At the HSE12 level, Hf2CSi (No. 194) shows a bulk modulus B0 of 175 GPa.

According to r²SCAN, SnSc2As (No. 166) has a N(E) within ~0.2 eV of EF of 0.343 states/eV per atom and a ⟨vF⟩ of 5.403 10⁵ m/s.

According to vdW-DF, ordered CsLiSe0.5Te0.5 (No. 99) has a harmonic mean of the directional hole effective masses of 0.918 m_e.

At the PBEsol level, CuSc2O (R3m) shows a lowest q = 0 optical phonon frequency ν_opt (minus sign if imaginary) of 138.0 cm-1.

According to PBEsol+D3, ordered Rb1.5K0.5S (No. 115) has a volume of 35.7 Å^3/atom.

According to PBEsol, Al5NP3As (Imm2) has a lowest q = 0 optical phonon frequency ν_opt (minus sign if imaginary) of 78.86 cm-1.

According to PBEsol+DMFT, Y2Pd2PBiO2 (No. 99) has a long-time d-shell moment in the paramagnet (maximum over sites) of 0.048 μ_B, a largest instantaneous d-shell moment m_inst of 0.773 μ_B and a mass enhancement m*/m of 1.030.

According to MS-B86bl, IrTi2Si2 (No. 127) has a volume of 14.6 Å^3/atom.

According to MACE-MPA-0 (machine-learned potential), MgCd3STe3 (P3m1) has a formation energy of -0.64 eV per atom.

According to HSE06, ordered Hg0.2Zn0.8Te (No. 119) (at 2 GPa) has a calculated direct gap Eg,dir of 1.707 eV.

At the MVS level, Zn4Cd2S3Se3 (No. 156) shows a calculated electronic band gap of 1.83 eV.

According to PBEsol, ZnC4H4Se4 (No. 5) has a highest Γ-point phonon frequency of the simulation cell of 2941 cm-1.

According to HISS, theta-CuAl2 (No. 140) has a calculated electronic band gap of 0.00 eV. In the lab, it shows a band gap of 0 eV (CuAl2 type, a metal, no gap).

According to AM05, Hg4AuZr (No. 191) has a formation energy of -0.20 eV per atom.

At the HSE12 level, IrHfLiGe (No. 216) (on the lattice of LiHfIrSn) shows a calculated electronic band gap of 1.45 eV.

At the rVV10 level, Sn3S3Se2Te (No. 156) shows a volume of 25.8 Å^3/atom.

According to r²SCAN, Mn2DyO6 (No. 162) has a volume of 11.0 Å^3/atom.

At the HSE06 level, ZrNb2Mg2 (No. 139) shows a formation energy of 0.18 eV per atom.

According to r²SCAN, α-tungsten diphosphide (+5.4% shear strain between [100] and [010]) has a λep of 0.375 and a mean free path of electrons at 300 K of 5.484 nm.

According to WC, AlMo2Nb (No. 40) (on the lattice of WMo2Al) has a N(E) within ~0.2 eV of EF of 0.675 states/eV per atom.

According to r²SCAN, Pd9AlMn2 (No. 164) has a N(E) within ~0.4 eV of EF of 0.733 states/eV per atom, a spin polarisation in the vicinity of the Fermi level of -10.93 %, a highest Γ-point phonon frequency of the simulation cell of 234.6 cm-1, a max. atomic spin moment ms of 4.252 μ_B and an energy relative to the composition-weighted average of MnPd3 and AlPd3 in their Pm-3m forms of 0.982 meV/atom.

According to r²SCAN, Ca2In2O5 (I-42m) has a calculated direct gap Eg,dir of 2.133 eV.

At the PET-OMAD-S (machine-learned potential) level, AuAgY2 (No. 225) shows a formation energy of -0.61 eV per atom.

At the r²SCAN level, AlMgCu6 (No. 187) (on the lattice of Cu6ZnAl) shows a phonon-limited basal-plane resistivity at 300 K of 5.564 μΩ cm, a c-axis electron-phonon resistivity at 300 K of 3.515 μΩ cm, a λep of 0.232 and a mean free path of electrons at 300 K of 21.91 nm.

According to vdW-DF-cx, body-centered cubic columbium (-2% biaxial strain in the (001) plane) has a volume of 17.3 Å^3/atom. When unstrained Nb (Im-3m) is measured, the volume is 18.07 Å³/atom (diffraction).

At the MS-B86bl level, W3Ti (Pm-3n) shows a volume of 16.0 Å^3/atom.

According to r2SCAN+D3(BJ), W2ScCuO8 (No. 15) has a formation energy of -2.44 eV per atom.

At the r²SCAN level, Po3TeSe8 (No. 5) shows an electron effective mass m* of 0.15 m_e.

According to MVS, AuIr3 (No. 166) has a N(E) within ~0.2 eV of EF of 0.781 states/eV per atom and a ⟨vF⟩ of 5.941 10⁵ m/s.

At the LDA level, SrCaGe2 (Amm2) shows a volume of 25.2 Å^3/atom.

According to PBEsol, Re3Si4 (No. 139) (at 4 GPa) (remark: without LO-TO splitting) has a highest optical phonon frequency at Γ of 443 cm-1.

According to rev-vdW-DF2, CdAt2 (P-3m1) has a calculated electronic band gap of 1.23 eV.